## orthorhombic ordered W$_{0.25}$Mo$_{0.75}$C in Pmm2, +2.4% biaxial (001) strain at constant perpendicular cell length
PBE results
computed band gap: 0.0 eV

## orthorhombic CoNiSi$_{2}$ in Pmn2$_{1}$
PBEsol results
volume: 12 Å³ per atom

## trigonal Ge$_{3}$Si$_{2}$C in P3m1, (0001) in-plane biaxial strain of -1%
PBE results
density of states within about 0.2 eV of the Fermi level: 0.090 states/eV per atom

## tetragonal SnBi$_{2}$S$_{2}$Te$_{2}$ in I$\bar{4}$m2
LDA results
remark: doubtful: it includes the strain energy of another functional's geometry
energy of formation: -0.2 eV per atom

## monoclinic HfTi$_{2}$N$_{3}$ in C2/m
SevenNet-l3i5 (machine-learned potential) results
energy relative to the P2/m order: -1.535 meV/atom

## hexagonal Mn$_{3}$Ni$_{3}$AsP$_{2}$ in P$\bar{6}$, +2.4% biaxial (0001) strain at constant perpendicular cell length
rev-vdW-DF2 results
density of states within about 0.2 eV of the Fermi level: 0.710 states/eV per atom
spin polarisation near the Fermi level: -55.76 %
largest spin moment on one atom: 2.424 μB

## Ta3S2 in Aem2, -3% biaxial strain in the (100) plane
PBE results
lattice constant a: 7.651 Å
lattice constant b: 16.87 Å
lattice constant c: 5.478 Å
density: 11.41 g/cm³
mean distance to the nearest neighbour: 2.460 Å
shortest distance from S to its first shell of neighbours: 2.407 Å
experiment: Ta3S2 (Aem2): a = 7.478, b = 17.222, c = 5.605 Å (diffraction, on the paper's own axes)

## monoclinic TaNbO$_{5}$ in Pm, at a pressure of 12 GPa
rSCAN results
computed smallest direct gap: 3.682 eV

## hexagonal LuZn$_{3}$PAs$_{2}$ in P$\bar{6}$m2, uniaxial strain ε = -1% along [0001]
rev-vdW-DF2 results
computed band gap: 0.4 eV

## S-phase MgCuAl$_{2}$, shear strain of +2.25% between the [100] and [010] directions
LDA results
density of states within about 0.2 eV of the Fermi level: 0.275 states/eV per atom

## GeSi3O8 in Pmmm
SCAN results
computed smallest direct gap: 4.654 eV

## tetragonal ordered PbZr$_{0.5}$Ti$_{0.5}$O$_{3}$ in I4/m
PBEsol results
hole mass (harmonic mean over directions): 0.658 m_e

## trigonal ordered Mo$_{0.5}$W$_{0.5}$AlN$_{2}$ in P3m1, uniaxial strain ε = -0.75% along [0001]
SevenNet-0 (machine-learned potential) results
volume: 12 Å³ per atom

## FeB-type lanthanum monosilicide, at a pressure of 1 GPa
PET-OMat-S (machine-learned potential) results
volume: 25 Å³ per atom
experiment: LaSi (Pnma) at ambient pressure: volume = 25.16 Å³/atom (diffraction)

## bct tin in I4/mmm
PET-OMat-S (machine-learned potential) results
remark: doubtful: it relaxed to a cell whose proportions differ from the given one's by over 8%
shear modulus (Hill average): 7.32 GPa
Young's modulus (Hill average): 20.93 GPa
elastic constant C11: 56.64 GPa
elastic constant C12: 51.20 GPa
elastic constant C13: 31.28 GPa
elastic constant C33: 107.7 GPa
experiment: Sn (I41/amd): shear modulus = 17.2 GPa; Sn (tetragonal (white tin), I41/amd): Young's modulus = 53 GPa

## monoclinic HfWSi$_{4}$ in P2/c
MACE-MPA-0 (machine-learned potential) results
energy of formation: -0.3 eV per atom